First-principles data

Crystal; Symmetry; Case; Method; Remark; Result; experimental value
CuIn5Se8; P-42m; -2% biaxial strain in the (001) plane; PBEsol; -; "lattice parameter along the a axis 5.637 Å; c 11.67 Å; crystallographic density Dx 5.684 g/cm³; average distance from each atom to its closest neighbor 2.522 Å; shortest Cu–X distance (X in the first shell) 2.413 Å; longest Cu bond length in the first coordination shell 2.413 Å"; -
ZrSn3S8; R-3m; -; PBE0@PBE; -; calculated energy band gap 2.2 eV; -
PbGe4Se3Te2; R3m; -1.2% biaxial strain in the (0001) plane; PBEsol; doubtful: the gap is so narrow that the bands may be inverted; conduction-band effective mass 0.20 m_0; -
Tl2Y2S3O; Pm; -2% biaxial strain in the (001) plane; HSE06@PBE; -; calculated energy band gap 1.8 eV; -
Ti2PdNiSi4; Pm; +2.4% uniaxial strain along [001]; PBEsol; -; "lattice parameter along the a axis 4.683 Å; b 3.688 Å; c 6.460 Å; crystallographic density Dx 5.557 g/cm³; average distance from each atom to its closest neighbor 2.406 Å; shortest Si–X distance (X in the first shell) 2.382 Å"; -
Si2CSn; Pmm2; at 5 GPa; PBE; -; "density of states within about 0.2 eV of the Fermi energy 0.236 states/eV per atom; Fermi-surface average of vF 8.879 10⁵ m/s"; -
Co3S4; Fd-3m; +1.5% biaxial strain in the (110) plane, other dimensions held; PBE; -; "average distance from each atom to its closest neighbor 2.188 Å; shortest Co–X distance (X in the first shell) 2.152 Å; longest Co bond length in the first coordination shell 2.280 Å"; -
TaCu; R-3m; -; vdW-DF2; -; "density of states within about 0.2 eV of the Fermi energy 0.810 states/eV per atom; Fermi-surface average of vF 5.188 10⁵ m/s; ΔE relative to P63/mmc -355.1 meV/atom"; -
Hf2Ni2GeSi3; Pm; -; PBEsol; -; volume per atom 15 Å³/atom; -
ZrSiC2; R3m; -; PBEsol; -; volume per atom 13 Å³/atom; -
Ce2NiSi3; P-6m2; -1.5% uniaxial strain along [11-20]; PBEsol; -; "strain energy per atom 1.650 meV/atom; uniaxial stress (tension positive) -1.859 GPa"; -
AuCu3-type YIn3; Pm-3m; -; PW91; -; "density of states within about 0.2 eV of the Fermi energy 0.458 states/eV per atom; Hill-averaged shear modulus GH 23.71 GPa; VRH-averaged elastic modulus E 62.11 GPa; C11 84.54 GPa; C12 39.42 GPa; C44 24.51 GPa"; -
ScInN2; P3m1; -; revTPSS; -; volume per atom 15 Å³/atom; -
SnSi9; I-4m2; +0.5% uniaxial strain along [001]; GFN1-xTB (tight binding); without LO-TO splitting; top zone-centre optical mode 456 cm-1; -
Ga3Al5As8; P3m1; +2.4% biaxial strain in the (11-20) plane, other dimensions held; r²SCAN; -; conduction-band effective mass 0.10 m_0; -
Pb2GeSi5; Cmm2; -; PET-OMat-S (machine-learned potential); -; formation energy from the elements 0.3 eV per atom; -
ilmenite-type MnSnO3; R-3; +3% biaxial strain in the (0001) plane; rigid-ion Morse (force field); -; "strain energy per atom 20.18 meV/atom; half-trace of the in-plane stress tensor (compression negative) 8.592 GPa"; -
PtSiC; F-43m; -; PET-OMat-S (machine-learned potential); -; formation energy from the elements 0.9 eV per atom; -
Sn3SiO8; C2; -; LDA; -; conduction-band effective mass 0.27 m_0; -
β-silicon nitride; P6_3/m; -0.8% biaxial strain in the (0001) plane; PBEsol; -; "lattice parameter along the a axis 7.566 Å; c 2.921 Å; crystallographic density Dx 3.217 g/cm³; average distance from each atom to its closest neighbor 1.727 Å; shortest N–X distance (X in the first shell) 1.724 Å; longest N bond length in the first coordination shell 1.737 Å"; "unstrained Si3N4 (β, P63/m): a = 7.607, c = 2.911 Å (ceramic, sintered with BeO and MgO additions, X-ray diffraction); unstrained Si3N4 (β, hexagonal, P63/m): density = 3.19 g/cm³ (theoretical density)"
Li4CaN2; I41/amd; +1.2% biaxial strain in the (001) plane; PBE+D3(BJ); -; calculated smallest valence-to-conduction band gap at the same k-point 1.544 eV; -
CuGaSi2O6; C2/c; on the lattice of CuAlSi2O6; PBEsol; -; conduction-band effective mass 0.64 m_0; -
LiBiHf2O6; I-42m; -; PBEsol; -; conduction-band effective mass 0.46 m_0; -
Al2PSb; R3m; -2% biaxial strain in the (0001) plane; PBEsol; -; "lattice parameter along the a axis 4.024 Å; c 20.47 Å; crystallographic density Dx 3.587 g/cm³; average distance from each atom to its closest neighbor 2.433 Å; shortest P–X distance (X in the first shell) 2.368 Å; longest P bond length in the first coordination shell 2.428 Å"; -
L12 NbIr3; -; at 7.5 GPa; PBEsol; -; volume per atom 14 Å³/atom; NbIr3 (Pm-3m) at ambient pressure: volume = 14.75 Å³/atom (diffraction)
CuSnO2; -; atomically thin sheet; PBEsol; doubtful; work function Φ 4.9 eV; -
hexagonal cadmium telluride; -; -; PBE; -; volume per atom 36 Å³/atom; CdTe (F-43m): volume = 34.01 Å³/atom (diffraction)
Ga4AlAs5; I-4; -; GFN1-xTB (tight binding); -; "Hill-averaged shear modulus GH 27.97 GPa; VRH-averaged elastic modulus E 71.53 GPa; Poisson's ratio (Hill) 0.279; Vickers hardness HV from an empirical formula 4.224 GPa; polycrystalline longitudinal sound velocity 4.357 km s⁻¹; transverse sound velocity vt of the polycrystalline aggregate 2.414 km s⁻¹"; -
In5Ga2P4As3; R3m; +3% biaxial strain in the (11-20) plane; GFN1-xTB (tight binding); -; volume per atom 26 Å³/atom; -
GeSSe; P-3m1; -; LDA; -; "density of states within about 0.2 eV of the Fermi energy 0.226 states/eV per atom; Hill-averaged shear modulus GH 21.30 GPa; VRH-averaged elastic modulus E 54.79 GPa; C11 134.8 GPa; C12 55.18 GPa; C13 19.28 GPa"; -
Nb5P6; P63/mcm; -; RPBE; -; density of states within about 0.4 eV of the Fermi energy 0.479 states/eV per atom; -
WVS4; P-3m1; -; PBE+D3(BJ); -; volume per atom 17 Å³/atom; -